Simulation summary

According to PBEsol+SOC, the (100) surface of GdScSi (space group I4/mmm) (4.2 Å film) has a density of states within about 0.2 eV of the Fermi level of 1.904 states/eV per atom, a largest spin moment on one atom of 6.883 μB and a largest orbital moment on one atom, in size of 0.117 μB.
At the r²SCAN level, O substituting for N (next to 3 Mg and 3 Mo) in MgZnMo2N4 (space group P-3m1) (1 in 16) shows a lattice constant a of 2.893 Å, a lattice constant c of 10.90 Å, a mean distance from the doped site to its 6 nearest neighbours of 2.178 Å and a change in volume per atom of 0.299 %.
At the HSE level, the (11-20) surface of In2Ga2STe3 (space group R3m) (10.4 Å film) shows a density of states within about 0.2 eV of the Fermi level of 0.176 states/eV per atom.
According to GGA-PBEsol, a hafnium substitutional on zirconium (14-fold site) in trigonal Zr6FeSb2 (space group P31m) (1 in 18) has a density of states within about 0.4 eV of the Fermi level of 0.944 states/eV per atom.
At the MACE-MPA-0 (machine-learned potential) level, a cobalt substitutional on copper in tetragonal Cu2MnGeSe4 (space group I-42m) (1 in 8) shows a substitution energy of 0.8 eV.
At the PET-OMAD-S (machine-learned potential) level, BeGeN2 (space group I-42d) shows a lowest optical phonon at the zone centre (negative if imaginary) of 253.1 cm⁻¹.
At the GGA-PBEsol level, the (100) surface of tetragonal ZrMo4 (space group I4/m) (14.3 Å film) shows a work function of 4.3 eV.
At the GGA-PBEsol level, a (110) film of NiSe (about 9 Å thick) shows a calculated band gap of 0.0 eV.
At the GGA-PBEsol level, orthorhombic Rh2Ni (space group Pmmn) shows an energy of formation of 0.0 eV/atom.
According to HISS, orthorhombic HfTi2Fe3Rh3Ga3 (space group Imm2) (remark: doubtful) has a calculated band gap of 1.3 eV.
At the HSE level, Sb substituting for Nb in Zr5NbCN5 (space group P4/mmm) (1 in 4) shows a substitution energy of 5.6 eV.
According to r2SCAN+D3(BJ), Ag2CdP2S6 (space group C2/c) has a calculated smallest direct gap of 2.292 eV. As measured, Ag2CdP2S6 (C2/c) has a band gap of 2.49 eV (298 K, diffuse reflectance).
According to r2SCAN+SOC, orthorhombic Au4In3Sb (space group Pmm2) (remark: doubtful: it includes the strain energy of another functional's geometry) has an energy of formation of -0.2 eV/atom.
According to rMS-RPBEl, cubic Hf6In2N (space group Fm-3m) has a density of states within about 0.4 eV of the Fermi level of 0.774 states/eV per atom.
According to rev-vdW-DF2, a bismuth substitutional on silicon in tetragonal Mg2SiTe4 (space group I-42m) (1 in 8) has a net spin moment of the cell of 0.998 μB and a largest spin moment on one atom of 0.101 μB.
At the HISS+SOC level, the (100) surface of HfNiGe2 (space group P4/nmm) (5.7 Å film) (remark: doubtful: it includes the strain energy of another functional's geometry) shows a surface energy of 1.9 J/m2.